r2SCAN+rVV10 predicts that Cs2ZrCl6 (Fm-3m) has a ρ_calc of 3.45 g/cm³, an energy relative to the most stable decomposition products of -161 meV/atom and an E_coh of 4.11 eV atom⁻¹. When it is measured, the density is 3.33 g/cm³ (cubic).

r2SCAN+U gives triclinic Sr3(VO)2(AsO4)4 (P1) a cell volume per atom of 13.3 Å³ per atom.

r2SCAN+D4 gives monoclinic LiIr2O3(OH)3 (Cm) a cell volume per atom of 9.4 Å³ per atom.

HSE06 hybrid DFT predicts that rhombohedral NaPF6 (R-3) has a calculated minimum direct energy gap of 9.65 eV.

DFT (PBE) predicts that Sr2BiI (R-3m) has a net magnetization of 0.00 μB/atom.

DFT (PBEsol) gives rhombohedral NdSn5Sb4 (R-3m) a formation energy per atom of -0.17 eV atom⁻¹.

r2SCAN+rVV10 gives cubic V6NiGa (Pm-3) a net magnetization of 0.35 μB/atom.

r2SCAN+rVV10 gives trigonal Co2(OH)F3 (P-3m1) a max. atomic moment of 2.62 μB, a saturation magnetisation μ_0M_s of 0.00 T and an energy change from FM to the most stable non-FM ordering of -12 meV per magnetic atom.

HSE06 hybrid DFT predicts that tetragonal Cs2TlCl5 (P4/mmm) has a calculated minimum direct energy gap of 2.81 eV.

r2SCAN+D4 gives monoclinic SbAsO3 (P2_1/c) (orbitals: As O Sb) an E_exf of 15.5 meV/Å^2, an As s-projected share of the highest occupied states of the isolated monolayer of 9 %, a proportion of arsenic p states at the top of the valence band of a free-standing single layer of 16 %, an O s-projected share of the highest occupied states of the isolated monolayer of 0.0 %, a proportion of oxygen p states at the top of the valence band of a free-standing single layer of 51 % and a Sb s-projected share of the highest occupied states of the isolated monolayer of 8 %.

r2SCAN meta-GGA predicts that LiInSi2O6 clinopyroxene has a formation energy per atom of -2.66 eV atom⁻¹.

r2SCAN meta-GGA predicts that Hf4CoP (P4/mcc) has a ρ_calc of 12.49 g/cm³, an energy relative to the most stable decomposition products of 102 meV/atom, an E_coh of 6.20 eV atom⁻¹ and a total DOS at the Fermi energy of 0.86 per eV per atom.

r2SCAN meta-GGA gives tetragonal Na2PdCl4 (P4/ncc) a cell volume per atom of 24.5 Å³ per atom. In the lab, Na2PdCl4 (P4/ncc) shows a volume of 24.56 Å³/atom (diffraction).

r2SCAN meta-GGA gives Ge4P3H7 (P1) a ρ_calc of 2.62 g/cm³, an energy relative to the most stable decomposition products of 45 meV/atom and an E_coh of 2.98 eV atom⁻¹.

r2SCAN meta-GGA gives KPd2Te3 (R-3m) a ρ_calc of 5.78 g/cm³, an energy relative to the most stable decomposition products of -7 meV/atom and an E_coh of 3.27 eV atom⁻¹.

r2SCAN meta-GGA predicts that LuMn3Rh4 (Im-3m) has a max. atomic moment of 3.93 μB, a saturation magnetisation μ_0M_s of 1.30 T, a magnitude of the spin polarisation of the Fermi-level density of states of 33 % and an energy change from FM to the most stable non-FM ordering of 16 meV per magnetic atom.

DFT (PBE) gives UTc2Sn (Fm-3m) a formation energy per atom of -0.05 eV atom⁻¹.

r2SCAN+rVV10 gives orthorhombic Cu3BrCl2 (Imm2) (ISPIN = 1) a formation energy per atom of -0.48 eV atom⁻¹.

r2SCAN+rVV10 gives triclinic C3H4Se2 (P-1) a net magnetization of 0.00 μB/atom.

r2SCAN meta-GGA gives monoclinic Co3InSe4 (C2) a ρ_calc of 5.53 g/cm³, an energy relative to the most stable decomposition products of 45 meV/atom and an E_coh of 3.70 eV atom⁻¹.

r2SCAN meta-GGA gives tetragonal Li2Mg2Hf4Os3 (I4/mmm) (ISPIN = 1) a modulus of elasticity in shear of 49 GPa and a Young's modulus E of 118 GPa.

HSE06 hybrid DFT predicts that tetragonal Ba2MgF6 (I4/mmm) has a calculated minimum direct energy gap of 9.11 eV, a ρ_calc of 5.06 g/cm³ and an energy relative to the most stable decomposition products of 26 meV/atom.

r2SCAN meta-GGA predicts that calcite-type FeBO3 (R-3c) has a calculated minimum direct energy gap of 1.77 eV.

r2SCAN meta-GGA predicts that trigonal NiV2Br6 (P-31m) has a cell volume per atom of 26.3 Å³ per atom.

r2SCAN+U gives tetragonal Cs2CrF4 (P4/mmm) a max. atomic moment of 2.90 μB, a saturation magnetisation μ_0M_s of 0.00 T and an energy change from FM to the most stable non-FM ordering of -53.3 meV per magnetic atom.

r2SCAN+U gives orthorhombic KNaCoO3 (Cmcm) a max. atomic moment of 2.13 μB, a saturation magnetisation μ_0M_s of 0.00 T and an energy change from FM to the most stable non-FM ordering of -42 meV per magnetic atom.

r2SCAN meta-GGA predicts that orthorhombic AgCrTiS4 (I2_12_12_1) has a cell volume per atom of 19.2 Å³ per atom.

r2SCAN meta-GGA predicts that orthorhombic La5Ni2Sn (Fmmm) has a ρ_calc of 6.87 g/cm³, an energy relative to the most stable decomposition products of 82 meV/atom, an E_coh of 4.39 eV atom⁻¹ and a total DOS at the Fermi energy of 0.79 per eV per atom.

r2SCAN+rVV10 predicts that rhombohedral MnS (R-3m) has a formation energy per atom of -1.02 eV atom⁻¹. Experiment gives MnS (α, Fm-3m) a formation enthalpy of -51.2 kcal/mol, or -1.11 eV/atom (298 K).

r2SCAN meta-GGA predicts that cubic CoNi4In (F-43m) has a net magnetization of 0.54 μB/atom.

r2SCAN meta-GGA gives LiTi2V2O6 (C2) a ρ_calc of 4.68 g/cm³.

r2SCAN meta-GGA gives K3Mn4F13 (I4/mmm) a formation energy per atom of -2.92 eV atom⁻¹.